Simulation summary

1. WNi3P4 (tungsten nickel phosphide) (C2/m, No. 12): r2SCAN+rVV10 E_form -0.5 eV/atom
2. MgSe (magnesium selenide) (P4/nmm, No. 129), non-spin-polarized: DFT-r2SCAN mean atomic volume 25 A^3/atom
3. (10-10)-oriented Al1 C2 N1 Si2 surface (P63mc, No. 186): DFT-r2SCAN ionization potential 4.9 eV
4. CoIrO3 (cobalt iridium oxide) (P-421m, No. 113): r2SCAN+U density 9.02 g cm⁻³, E_compound − E_competing phases 60 meV/atom, DOS(EF) 0.30 per eV per atom
5. Co7Pd2B (Cmcm): DFT-r2SCAN modulus of rigidity (G) 80 GPa, E 212 GPa
6. GdSc3O6 (gadolinium scandium oxide) (Pcca, No. 54): DFT-r2SCAN E_form -3.8 eV/atom
7. Re4FeAlB2 (rhenium iron aluminum boride) (P-6m2, No. 187): DFT-r2SCAN density 14.24 g cm⁻³, E_compound − E_competing phases 228 meV/atom, atomization energy per atom 6.43 eV/atom, DOS(EF) 0.51 per eV per atom
8. Mn3CoGe (manganese cobalt germanide) (P213, No. 198): DFT-r2SCAN (remark: the magnetic order is undecided) highest magnetic moment on any atom 3.73 μ_B, magnetic polarization J 1.10 T, spin polarization ratio at the Fermi energy (absolute value) 9 %, energy change from FM to the most stable non-FM ordering -18 meV per magnetic atom
9. CaH2 (calcium hydride) (P-62m, No. 189): DFT-r2SCAN density 2.00 g cm⁻³, atomization energy per atom 2.92 eV/atom [observed: CaH2 (Pnma): cohesive energy 2.75 eV per atom; CaH2 (distorted PbCl2 type, Pnma): density 1.9 g/cm³]
10. B2 Ca1 O6 Te1 (P21/c, No. 14): DFT-r2SCAN calculated band gap Eg 4.0 eV
11. FeCo2B (iron cobalt boride) (Pnma, No. 62), (201)-oriented surface: DFT-r2SCAN surface energy σ 2.6 J/m^2
12. Mg3Ga2O4 (P1): DFT-r2SCAN E_form -1.9 eV/atom
13. Na2 O9 S2 V1 (Cc, No. 9): r2SCAN+U+rVV10 density 2.80 g cm⁻³, E_compound − E_competing phases 30 meV/atom
14. BiZn2Mn2AlTe4 (R3m): r2SCAN+rVV10 density 5.47 g cm⁻³, E_compound − E_competing phases 59 meV/atom, atomization energy per atom 3.07 eV/atom
15. TiP2S6 (Fdd2): DFT-r2SCAN modulus of rigidity (G) 7 GPa, E 18 GPa
16. Ru2O5 (Pnma): DFT-r2SCAN highest magnetic moment on any atom 1.00 μ_B, magnetic polarization J 0.00 T, spin polarization ratio at the Fermi energy (absolute value) 0.00 %, energy change from FM to the most stable non-FM ordering -110 meV per magnetic atom
17. CoHfS3 (cobalt hafnium sulfide) (P21/m, No. 11): r2SCAN+rVV10 net magnetic moment μ 0.0 μB/atom
18. Ti3O5 (titanium oxide) (C2/c, No. 15): r2SCAN+U mean atomic volume 13 A^3/atom [observed: Ti3O5 (Cmcm): volume 10.77 Å³/atom (diffraction)]
19. NbPtGe (niobium platinum germanide) (Pnma, No. 62): DFT-r2SCAN net magnetic moment μ 0.0 μB/atom
20. YRhWO6 (yttrium rhodium tungsten oxide) (P-1, No. 2): DFT-r2SCAN E_form -2.3 eV/atom
21. Mn22SnB6 (manganese tin boride) (Fm-3m, No. 225): DFT-r2SCAN net magnetic moment μ 0.1 μB/atom
22. LaO2 (lanthanum oxide) (Cmcm, No. 63): DFT-r2SCAN net magnetic moment μ 0.3 μB/atom
23. Zr2Co12P7 (zirconium cobalt phosphide) (P-6, No. 174): DFT-r2SCAN E_form -0.7 eV/atom
24. Li5MgMnN4 (lithium magnesium manganese nitride) (Pmmn, No. 59): r2SCANh calculated smallest direct band-gap energy Eg,dir 1.81 eV, density 2.73 g cm⁻³